DFT results

YPdAuZn [R3m, #160] / r2SCAN / interband ε2 (3 eV) 8.0 / interband ε2 (5 eV) 4.9
barium orthogermanate [P2₁/c, #14] / r2SCAN / nearest neighbours (Ge–O) 1.76 Å / nearest neighbours (Ba–O) 2.51 Å
LaEuGe₂O₇ [C2, #5] / HSE06 / theoretical band gap 3.75 eV
VPd₂Cu₂ [C2/m, #12] / r2SCAN / log moment slope with log volume 3.30 / hydrostatic bulk modulus 166 GPa
tetragonal YOF [P4/nmm] / r2SCAN / formation energy -4.10 eV per atom; vs experiment: YOF (R-3m): formation enthalpy -1235 kJ/mol, or -4.266 eV/atom (powder, 298 K, oxide melt drop solution calorimetry)
LaMgGeF [P4/nmm, #129] / r2SCAN / electrons per atom (filled shells, Ge 4p) 3.8 / band centre from the valence band top (filled shells, Ge 4p) -1.92 eV / electrons per atom (filled shells, F 2p) 5.5 / band centre from the valence band top (filled shells, F 2p) -7.40 eV
Cd2OTe [I-42d] / r2SCAN shifted to the HSE06 gap / theoretical onset above band gap 0.19 eV / onset of direct absorption at 10 per μm 2.20 eV / direct absorption at 589 nm 9.3 per μm / efficiency of an ideal solar cell 0.5 μm thick by direct absorption 10.3 %
SrNiRu2O8 [C2/m] / r2SCAN+U / elastic constant (C44) 36.9 GPa / elastic constant (C55) 26.5 GPa / elastic constant (C66) 10.8 GPa / elastic constant (C15) -20.2 GPa / elastic constant (C25) -4.9 GPa / elastic constant (C35) -8.0 GPa